{"compound": "YTeCl", "system": "sheet, lattice fixed to that of BiTeCl", "method": "r2SCAN", "mean distance to the nearest neighbour [Å]": 2.919, "height between the outermost atoms [Å]": 3.147, "mean distance from the Y site to its 6 nearest neighbours [Å]": 2.931}
{"compound": "PuSb", "space_group": "Fm-3m", "system": "+0.75% biaxial strain in the (001) plane", "method": "r2SCAN", "magnetic moment [μB per atom]": 2.51, "experiment": "unstrained PuSb (Fm-3m): saturation moment per atom 0.34 μB (single crystal, 5 K, SQUID magnetization)"}
{"compound": "ZnPdAg₃", "space_group": "#8", "method": "HSE06", "remark": "doubtful: it includes the strain energy of another functional's geometry", "formation energy [eV per atom]": -0.14}
{"compound": "SrPb₃Zr₂S₄Te₄", "space_group": "#38", "system": "lattice fixed to that of Ba₃SrZr₂S₄Te₄", "method": "HSE06", "remark": "doubtful: a control may not isolate what it is meant to, or may not be quite as described", "calculated smallest direct gap [eV]": 1.229}